crystal  symmetry  system  functional  remark  result  measured
SiCO4  C2  at 5 GPa  PBE0@PBE  -  theoretical smallest direct gap 7.765 eV  -
AuInCr4Te8  F-43m  -  MACE-MPA-0 (machine-learned potential)  -  shear modulus (Hill average) 18.55 GPa; Young's modulus (Hill average) 49.86 GPa; elastic constant C11 71.54 GPa; elastic constant C12 44.07 GPa; elastic constant C44 22.69 GPa  -
L10 PdPt  -  -  r²SCAN  -  density 16.57 g/cm³; mean distance to the nearest neighbour 2.774 Å  -
bismuth telluride Bi2Te3  -  two-dimensional (2D) nanosheet  CHGNet 0.3.0 (machine-learned potential)  without LO-TO splitting  highest zone-center phonon 95 cm-1  -
CoNiAl2  P4/mmm  +4.5% shear strain between [100] and [001]  PBE  -  mean distance to the nearest neighbour 2.448 Å; shortest distance from Al to its first shell of neighbours 2.443 Å; longest distance from Al to its first shell of neighbours 2.898 Å  -
PdNiIn2Sn4  P-3m1  -  r²SCAN  -  density of states within about 0.2 eV of the Fermi level 0.391 states/eV per atom  -
lanthanum lead tantalum oxide LaPb2TaO6  C2/m  biaxial ε_∥ = +2.4%, (001) plane  MACE-MPA-0 (machine-learned potential)  -  volume 16.0 Å³/atom  -
rhenium telluride ReTe2  -  two-dimensional (2D) nanosheet  LDA  -  work function 3.97 eV  -
Ge2Si5C  Pmm2  shear strain of +5.4% between the [010] and [001] directions  PBEsol  -  density of states within about 0.2 eV of the Fermi level 0.063 states/eV per atom; energy relative to the unstrained cell 12.81 meV/atom; shear stress 4.199 GPa  -
tantalum platinum telluride TaPtTe4  P2/m  -  PBE+D3(BJ)  -  volume 26.0 Å³/atom  -
GeSc2Se2Te2  I-4m2  +3% uniaxial deformation along [100]  PET-OMAD-S (machine-learned potential)  -  energy relative to the unstrained cell 8.626 meV/atom; uniaxial stress, positive in tension 3.389 GPa  -
hafnium molybdenum nitride HfMo2N3  C2/m  33% unlike-species pairs, C2/m ordering  PW91  -  density of states within about 0.4 eV of the Fermi level 0.346 states/eV per atom  -
Ta2Nb2ZrMoN6  P-6  on the lattice of Ta2Nb2VMoN6  r²SCAN  -  density of states within about 0.4 eV of the Fermi level 0.108 states/eV per atom  -
GeTaCSn  Pmm2  -  PW91  doubtful: it includes the strain energy of another functional's geometry  formation energy 0.54 eV/atom  -
ordered Ga0.75Al0.25As  P3m1  under an applied pressure of 1 GPa  LDA  -  theoretical band gap 0.70 eV  Ga0.75Al0.25As (alloy, F-43m): band gap = 1.81 eV (film, 300 K, direct, reflectivity)
ordered W0.5Mo0.5  Amm2  +0.75% uniaxial deformation along [010]  PBEsol  -  longest distance from W to its first shell of neighbours 2.729 Å; mean transverse strain -0.196 %  -
Sc2SrSnO6  R3  -  MACE-MPA-0 (machine-learned potential)  -  elastic constant C44 57.32 GPa; Poisson's ratio (Hill average) 0.299; longitudinal speed of sound in a polycrystal 6.660 km/s; transverse speed of sound in a polycrystal 3.567 km/s; elastic Debye temperature 499.7 K  -
ordered Si0.5Ge0.5  C2/c  under an applied pressure of 0.5 GPa  Tersoff (force field)  -  volume 21.2 Å³/atom  -
indium gallium nitride In5GaN6  P3m1  -1% uniaxial deformation along [11-20]  PBEsol  -  volume 14.8 Å³/atom  -
Cd2SSe  Cm  -  PET-OMAD-S (machine-learned potential)  -  volume 26.4 Å³/atom  -
calcium iridium oxide Ca2Ir2O5  Pbam  -  LDA  doubtful: it includes the strain energy of another functional's geometry  formation energy -1.94 eV/atom  -
intermetallic FePdNi2  P4/mmm  -  PET-OMat-S (machine-learned potential)  -  bulk modulus 168 GPa  -
magnesium lanthanum tantalum oxide Mg2LaTaO6  R-3  -  HSE06@PBE  -  theoretical band gap 6.12 eV  -
indium telluride In2Te3  -  two-dimensional (2D) nanosheet  PBE+D2  -  density of states within about 0.2 eV of the Fermi level 0.387 states/eV per atom  -
intermetallic RhRu2Ag  P3m1  lattice parameters set to RhCo2Ag values  PBEsol  -  theoretical band gap 0.00 eV  -
ordered NaTa0.5Nb0.5O3  P4/m  biaxial ε_∥ = +1%, (001) plane  PBE  -  energy relative to the unstrained cell 1.806 meV/atom; mean in-plane stress, positive in tension 2.680 GPa  -
titanium ruthenium oxide TiRu3O8  Immm  -  PBE  -  density of states within about 0.4 eV of the Fermi level 0.636 states/eV per atom  -
Mo4Ta2CN5  P3m1  biaxial ε_∥ = -1%, (0001) plane  MACE-MPA-0 (machine-learned potential)  -  volume 10.3 Å³/atom  -
zinc aluminum oxide Zn2Al2O5  P6_3/mmc  -3% biaxial strain in (10-10), no Poisson relaxation  rigid-ion Morse (force field)  -  energy relative to the unstrained cell 26.65 meV/atom; mean in-plane stress, positive in tension -15.20 GPa  -
In3PAs2  Imm2  -  r²SCAN  -  volume 27.5 Å³/atom  -
B6N5P  R32  under an applied pressure of 4 GPa  optB88-vdW  -  electron effective mass 0.69 m_e  -
alpha-PbO2-type SnO2  Pbcn  -  PBE  -  density 6.742 g/cm³; mean distance to the nearest neighbour 2.066 Å; lattice constant a 4.794 Å; lattice constant b 5.830 Å; lattice constant c 5.312 Å; shortest distance from Sn to another atom 2.066 Å  a = 4.714, b = 5.727, c = 5.214 Å (powder, X-ray diffraction, on the paper's own axes); SnO2 (P42/mnm): density = 7 g/cm³ (288 to 298 K)